First-principles data

At the HSE03+SOC level, Ag3Pd2La (P6/mmm) shows a computed band-gap energy of 0.00 eV.

At the hybrid DFT (HSE06) level, sodium cadmium phosphate (NaCdPO4) (I-4) (ε_biax = +3% in the (100) plane, all other strains zero) shows a computed band-gap energy of 4.72 eV.

According to DFT (r2SCAN), ordered CSi0.5Ge1.5 (Imm2) has a computed band-gap energy of 0.00 eV.

Experimentally, In0.5Al0.5P (alloy, F-43m) has a smallest direct gap of 2.69 eV (film, 5 K). At the DD-r²SCANH level, ordered In0.5Al0.5P (P-4m2) (at 1 gigapascals) shows a computed band-gap energy of 2.33 eV.

At the vdW-DF3-opt2 level, Ta2WSnSe8 (P3m1) shows a computed band-gap energy of 0.00 eV.

At the mBJ level, NbLaCa2O6 (R3) (at 16 gigapascals) shows a computed band-gap energy of 4.64 eV.

According to B3LYP+SOC, ordered Ge0.625Si0.375 (Cm) (under biaxial strain of +2% in the (010) plane) (remark: doubtful: the k-points may have missed a band edge, or a crossing of bands) has a computed band-gap energy of 1.15 eV.

According to rVV10, Hg2AgBSe4 (I-4) (under biaxial strain of -1.6% in the (001) plane) has a computed band-gap energy of 0.00 eV.

At the DFT-PBEsol level, PbZnAsSb (Cc) shows a computed band-gap energy of 0.00 eV.

According to HSE03, CuIr3 (Pmmm) has a computed band-gap energy of 0.00 eV.

According to HSE12s, rhombohedral potassium niobate (under biaxial strain of -1% in the (11-20) plane) has a computed band-gap energy of 3.68 eV.

According to rVV10, PtPd5Fe2 (I4/mmm) has a computed band-gap energy of 0.00 eV.